spinel cadmium chromium sulfide (Fd-3m, no. 227), +0.5% isotropic strain within the (001) plane
functional: PBEsol
net magnetic moment μ: 0.86 Bohr magnetons per atom
measured: CdCr2S4 (Fd-3m): net moment 0.857 μB/atom (at 2 K, by SQUID magnetometry, on a single crystal)

tetragonal PTO
functional: r²SCAN
remark: doubtful
lattice constant c: 4.363 Å
measured: a = 3.902, c = 4.143 Å (tetragonal perovskite)

fcc ruthenium
functional: SevenNet-l3i5 (machine-learned potential)
incompressibility: 318 GPa
measured: Ru (hexagonal, P63/mmc): bulk modulus 321 GPa

Sb$_{2}$Te$_{3}$ (antimony(III) telluride) (R-3m, no. 166), +2% isotropic strain within the (0001) plane
functional: PBEsol+D3
strain energy E$_{s}$: 5.411 meV atom⁻¹
direction-averaged in-plane stress σ$_{ip}$ (positive for tension): 1.467 GPa

Al$_{4}$GaP$_{4}$As (R3m, no. 160), at a pressure of 2 GPa
functional: PBEsol
direction-averaged hole mass m$_{h}$ (harmonic mean): 0.329 mₑ

FeNiO$_{3}$ (iron nickel oxide) (R-3, no. 148), +1% isotropic strain within the (10-10) plane
functional: PET-OMat-S (machine-learned potential)
cell volume per atom: 10.3 A^3/atom

Nb-Mo compound NbMo$_{3}$ (Cmmm, no. 65)
functional: r²SCAN
crystal density: 9.765 g/cm³
average nearest-neighbor distance: 2.722 Å
lattice parameter along the a axis: 3.180 Å
b: 4.518 Å
lattice constant c: 9.014 Å
avg. NN distance at the Nb site (8 neighbors): 2.785 Å

Zn4SeTe3 (P-4m2)
functional: GW (G0W0 from PBE)
calculated minimum vertical band gap: 1.987 eV

AuAlO2 (R-3m)
functional: PBE
direction-averaged hole mass m$_{h}$ (harmonic mean): 0.454 mₑ
G$_{VRH}$: 72.23 GPa
E$_{VRH}$: 190.2 GPa
elastic constant C$_{11}$: 291.8 GPa
elastic constant C$_{12}$: 92.10 GPa

MgCuO2 (Pm)
functional: MACE-MPA-0 (machine-learned potential)
E$_{f}$: -1.60 eV per atom

half-Heusler TaFeSb (F-43m)
functional: SevenNet-l3i5 (machine-learned potential)
lowest zone-center optical phonon frequency (negative if imaginary): 125.7 cm-1

Mn-Fe-Pd-Ni compound MnFe$_{4}$Pd$_{2}$Ni$_{3}$ (P4mm, no. 99), uniaxial strain ∥ [100]: +2.25%, transverse dimensions constant
functional: PBE
average nearest-neighbor distance: 2.570 Å
shortest Fe–neighbor distance in the first coordination shell: 2.524 Å
maximum first-shell bond length around iron: 2.706 Å

SnGe$_{3}$ (tin germanide) (P6$_{3}$mc, no. 186), -1.5% strain applied along the [0001] axis
functional: GFN1-xTB (tight binding)
cell volume per atom: 26.0 A^3/atom

CaZn2O3 (P3m1)
functional: SevenNet-0 (machine-learned potential)
lowest zone-center optical phonon frequency (negative if imaginary): 24.08 cm-1

MnCoB$_{4}$ (manganese cobalt boride) (Pmm2, no. 25), +2.4% equibiaxial strain in (001), other strain components zero
functional: PBEsol
calculated bandgap energy: 0.00 eV

B$_{2}$NSb (C2/m, no. 12)
functional: r²SCAN+rVV10
lattice parameter along the a axis: 14.16 Å
b: 2.737 Å
lattice constant c: 5.664 Å
β angle of the conventional unit cell: 109.9 °

Al$_{4}$AsSb$_{3}$ (I-42m, no. 121), -1.2% isotropic strain within the (001) plane
functional: PBE0@PBE
calculated minimum vertical band gap: 2.267 eV

Ru-Fe compound RuFe (Cmmm, no. 65)
functional: PBE
density of states within about 0.2 eV of the Fermi energy: 1.282 states/eV per atom
mean Fermi speed: 3.885 10⁵ m/s
DOS spin polarization near E$_{F}$: -2.70 %
maximum atom-resolved spin moment: 2.472 μB

AuCuAl4 (I422), -1% uniaxial strain along [001]
functional: PBEsol
lattice parameter along the a axis: 6.167 Å
lattice constant c: 5.016 Å
crystal density: 6.413 g/cm³
average nearest-neighbor distance: 2.606 Å
shortest Al–neighbor distance in the first coordination shell: 2.655 Å
maximum first-shell bond length around aluminum: 2.662 Å

B2 ruthenium aluminide (Pm-3m, no. 221)
functional: revPBE
density of states within about 0.2 eV of the Fermi energy: 0.799 states/eV per atom
mean Fermi speed: 5.520 10⁵ m/s

t-hafnia, at a pressure of 8 GPa
functional: PBEsol
remark: without LO-TO splitting
top zone-centre optical mode: 698 cm-1
measured: HfO2 (P21/c) at ambient pressure: highest zone-centre phonon 773 cm⁻¹ (Raman scattering)

cubic STO (Pm-3m, no. 221), +4.5% isotropic strain within the (001) plane
functional: PBE
remark: without LO-TO splitting
top zone-centre optical mode: 501 cm-1
measured: unstrained SrTiO3 (cubic perovskite, Pm-3m): highest zone-centre phonon 546 cm⁻¹ (earlier experimental reports)

ScAlO$_{3}$ (scandium aluminate) (C2/m, no. 12)
functional: PBE
remark: doubtful
direction-averaged hole mass m$_{h}$ (harmonic mean): 2.313 mₑ

SiO$_{2}$ (silica) (P1, no. 1), -2.4% isotropic strain within the (001) plane
functional: non-SCC DFTB (tight binding)
cell volume per atom: 15.6 A^3/atom
measured: unstrained SiO2 (P1): volume 14.74 Å³/atom (diffraction)